DFT results

Q: What does r2SCAN give for Cr2W2N5 (I4/mmm)?
A: The maximum local moment m_max is 2.34 Bohr magnetons, the μ_0M_s is 0.00 T, the absolute value of the spin polarization at EF is 0.0 % and the energy change from FM to the most stable non-FM ordering is -186.1 meV per magnetic atom.

Q: What does r2SCAN give for MgMnNiAl (F-43m)?
A: The maximum local moment m_max is 3.73 Bohr magnetons, the μ_0M_s is 0.83 T, the absolute value of the spin polarization at EF is 100 % and the energy change from FM to the most stable non-FM ordering is 214 meV per magnetic atom.

In the lab, FeF2 (P42/mnm) shows an ordered moment of 4 μB (for Fe, 23 K). In the lab, FeF2 (amorphous) shows a saturation moment per atom of 1.3 μB (film, approximate; saturated at high field, below 21 K, magnetization).
Q: What does r2SCAN+U give for FeF2 (ferrous fluoride) (I-42d)?
A: The maximum local moment m_max is 3.36 Bohr magnetons, the μ_0M_s is 0.00 T and the energy change from FM to the most stable non-FM ordering is -19 meV per magnetic atom.

Experimentally, MnP (Pnma) has an ordered moment of 1.3 μB (for Mn) and a saturation moment per atom of 0.65 μB (single crystal, 0 K).
Q: What does PBE give for B31 manganese phosphide?
A: The maximum local moment m_max is 1.41 Bohr magnetons, the μ_0M_s is 0.68 T, the absolute value of the spin polarization at EF is 55 % and the energy change from FM to the most stable non-FM ordering is 16 meV per magnetic atom.

Q: What does r2SCAN give for YFeCo4 (P-6m2)?
A: The maximum local moment m_max is 2.87 Bohr magnetons, the μ_0M_s is 1.25 T, the absolute value of the spin polarization at EF is 53 % and the energy change from FM to the most stable non-FM ordering is 104 meV per magnetic atom.

Q: What does r2SCAN give for GdNb3Te6 (Cm) (remark: the magnetic order is undecided)?
A: The maximum local moment m_max is 7.02 Bohr magnetons, the μ_0M_s is 0.00 T and the energy change from FM to the most stable non-FM ordering is 0.0 meV per magnetic atom.

Q: What does r2SCAN+U give for Cs3CoFeO5 (P21/m)?
A: The maximum local moment m_max is 3.55 Bohr magnetons, the μ_0M_s is 0.00 T and the energy change from FM to the most stable non-FM ordering is -282 meV per magnetic atom.

Q: What does r2SCAN+U give for MnSeO3·H2O (Ama2)?
A: The maximum local moment m_max is 4.23 Bohr magnetons, the μ_0M_s is 0.00 T and the energy change from FM to the most stable non-FM ordering is -4.8 meV per magnetic atom.

Q: What does r2SCAN give for MnPtO3 (R-3)?
A: The maximum local moment m_max is 3.98 Bohr magnetons, the μ_0M_s is 0.00 T and the energy change from FM to the most stable non-FM ordering is -37 meV per magnetic atom.

Q: What does r2SCAN give for Mn2CoNi (Imm2)?
A: The maximum local moment m_max is 3.49 Bohr magnetons, the μ_0M_s is 0.00 T, the absolute value of the spin polarization at EF is 0.0 % and the energy change from FM to the most stable non-FM ordering is -27 meV per magnetic atom.

Q: What does r2SCAN give for cubic Laves phase LuCo2?
A: The maximum local moment m_max is 1.53 Bohr magnetons, the μ_0M_s is 0.59 T, the absolute value of the spin polarization at EF is 67 % and the energy change from FM to the most stable non-FM ordering is 63.3 meV per magnetic atom.

Task: estimate the r2SCAN result for Cs2FeCrS4 (Imm2) (remark: the magnetic order is undecided).
Answer: maximum local moment m_max 3.21 Bohr magnetons and μ_0M_s 0.00 T

Q: What does r2SCAN give for GdCu3Al2 (Cmmm)?
A: The maximum local moment m_max is 7.11 Bohr magnetons, the μ_0M_s is 0.00 T, the absolute value of the spin polarization at EF is 0.0 % and the energy change from FM to the most stable non-FM ordering is -14 meV per magnetic atom.

Q: What does r2SCAN+U give for LiMoF4 (P2/c)?
A: The maximum local moment m_max is 1.68 Bohr magnetons, the μ_0M_s is 0.00 T and the energy change from FM to the most stable non-FM ordering is -11 meV per magnetic atom.

Q: What does r2SCAN give for SrEuU2O8 (R-3m) (remark: the magnetic order is undecided)?
A: The maximum local moment m_max is 6.26 Bohr magnetons, the μ_0M_s is 0.50 T, the absolute value of the spin polarization at EF is 100 % and the energy change from FM to the most stable non-FM ordering is 0.0 meV per magnetic atom.

Q: What does r2SCAN+rVV10 give for Na2Ir(OH)6 (P-1)?
A: The maximum local moment m_max is 0.50 Bohr magnetons, the μ_0M_s is 0.00 T and the energy change from FM to the most stable non-FM ordering is -1 meV per magnetic atom.

Task: estimate the r2SCAN result for TlCuFeS2 (Cc).
Answer: maximum local moment m_max 3.07 Bohr magnetons, μ_0M_s 0.00 T and energy change from FM to the most stable non-FM ordering -114 meV per magnetic atom

Task: estimate the r2SCAN result for EuIr4In2Ge4 (I-42m).
Answer: maximum local moment m_max 6.80 Bohr magnetons, μ_0M_s 0.00 T and energy change from FM to the most stable non-FM ordering -5 meV per magnetic atom

Q: What does r2SCAN give for BaVS3 (barium vanadium sulfide) (Fdd2)?
A: The maximum local moment m_max is 1.67 Bohr magnetons, the μ_0M_s is 0.00 T and the energy change from FM to the most stable non-FM ordering is -4 meV per magnetic atom.

Q: What does r2SCAN give for YFe2SiC (Cmcm)?
A: The maximum local moment m_max is 1.85 Bohr magnetons, the μ_0M_s is 0.00 T, the absolute value of the spin polarization at EF is 0.0 % and the energy change from FM to the most stable non-FM ordering is -119 meV per magnetic atom.

Task: estimate the PBE result for NiHfTa2O8 (Cm).
Answer: maximum local moment m_max 1.54 Bohr magnetons, μ_0M_s 0.00 T and energy change from FM to the most stable non-FM ordering -1 meV per magnetic atom

In the lab, Ni2FeGa (orthorhombic martensite) shows a saturation moment per atom of 0.792 μB (5 K).
Q: What does r2SCAN give for austenitic Ni2FeGa?
A: The maximum local moment m_max is 3.09 Bohr magnetons, the μ_0M_s is 0.94 T, the absolute value of the spin polarization at EF is 61 % and the energy change from FM to the most stable non-FM ordering is 49 meV per magnetic atom.

Q: What does r2SCAN give for CrNiRh (C2/c)?
A: The maximum local moment m_max is 2.54 Bohr magnetons, the μ_0M_s is 0.00 T, the absolute value of the spin polarization at EF is 0.0 % and the energy change from FM to the most stable non-FM ordering is -229 meV per magnetic atom.

Q: What does PBE give for Li2CoW2O8 (P-1)?
A: The maximum local moment m_max is 2.44 Bohr magnetons, the μ_0M_s is 0.00 T and the energy change from FM to the most stable non-FM ordering is -10 meV per magnetic atom.

Q: What does HSE06 give for FeV2Se4 (Cm)?
A: The maximum local moment m_max is 3.72 Bohr magnetons, the μ_0M_s is 0.00 T and the energy change from FM to the most stable non-FM ordering is -12 meV per magnetic atom.

Task: estimate the r2SCAN result for Sc2Co2Sn (P4/mbm) (remark: the magnetic order is undecided).
Answer: maximum local moment m_max 1.45 Bohr magnetons, μ_0M_s 0.00 T, absolute value of the spin polarization at EF 0.0 % and energy change from FM to the most stable non-FM ordering -2 meV per magnetic atom

Task: estimate the r2SCAN+U result for CaLaFeO4 (Aem2).
Answer: maximum local moment m_max 3.86 Bohr magnetons, μ_0M_s 0.00 T and energy change from FM to the most stable non-FM ordering -213 meV per magnetic atom

Q: What does r2SCAN+rVV10 give for Ni2MnSe4 (C2/m)?
A: The maximum local moment m_max is 3.74 Bohr magnetons, the μ_0M_s is 0.19 T, the absolute value of the spin polarization at EF is 40 % and the energy change from FM to the most stable non-FM ordering is 14 meV per magnetic atom.

Task: estimate the PBE result for WCr2MnB4 (Imm2).
Answer: maximum local moment m_max 1.69 Bohr magnetons, μ_0M_s 0.00 T, absolute value of the spin polarization at EF 0.0 % and energy change from FM to the most stable non-FM ordering -13 meV per magnetic atom

Task: estimate the r2SCAN result for Re5FeB2 (Amm2).
Answer: maximum local moment m_max 2.32 Bohr magnetons, μ_0M_s 0.00 T, absolute value of the spin polarization at EF 0.0 % and energy change from FM to the most stable non-FM ordering -16 meV per magnetic atom

Task: estimate the r2SCAN+U result for K5Co2Fe3O10 (I-4).
Answer: maximum local moment m_max 3.68 Bohr magnetons, μ_0M_s 0.08 T and energy change from FM to the most stable non-FM ordering -311 meV per magnetic atom

Task: estimate the r2SCAN+rVV10 result for ZnMn4S5 (I-4).
Answer: maximum local moment m_max 4.10 Bohr magnetons, μ_0M_s 0.00 T and energy change from FM to the most stable non-FM ordering -170 meV per magnetic atom